crystal & space group & case & method & volume per atom [Å³/atom] & experiment \\
\hline
monoclinic ordered Ge$_{0.75}$Si$_{0.25}$ & C2/m, no. 12 & -1% isotropic strain within the (001) plane & Tersoff (force field) & 22 & - \\
Ni & Fm-3m & at 6 GPa & r²SCAN & 10 & Ni (Fm-3m) at ambient pressure: volume 10.94 Å³/atom (293 K, diffraction) \\
trigonal ordered MoS$_{1.5}$Se$_{0.5}$ & P3m1, no. 156 & +3% isotropic strain within the (0001) plane & PBE+D3(BJ) & 19 & - \\
rhombohedral Al$_2$NP & R3m, no. 160 & - & rVV10 & 16 & - \\
CuPt-ordered GaAlAs2 & R3m & - & r²SCAN+rVV10 & 23 & - \\
ZrNb & P21/m & - & GGA-PBEsol & 20 & - \\
wurtzite CdSe & P6$_3$mc, no. 186 & - & GGA-PBEsol & 28 & volume 28.05 Å³/atom (diffraction) \\
cubic antiperovskite Na$_3$OI & - & +1.2% isotropic strain within the (001) plane & LDA & 20 & - \\
rhombohedral titanium molybdenum carbide TiMoC$_2$ & R-3m, no. 166 & - & GGA-PBE & 10 & - \\
rhombohedral ordered Ge$_{0.6}$Si$_{0.4}$ & R3m, no. 160 & - & PET-OMat-S (machine-learned potential) & 22 & - \\
tetragonal strontium barium rhodium oxide SrBaRhO$_4$ & I4mm, no. 107 & +2.4% isotropic strain within the (001) plane & GGA-PBEsol & 15 & - \\
monoclinic ordered Ta$_{0.25}$Nb$_{0.75}$As$_{0.5}$P$_{0.5}$ & Cm, no. 8 & +0.75% isotropic strain within the (010) plane & GGA-PBEsol & 16 & - \\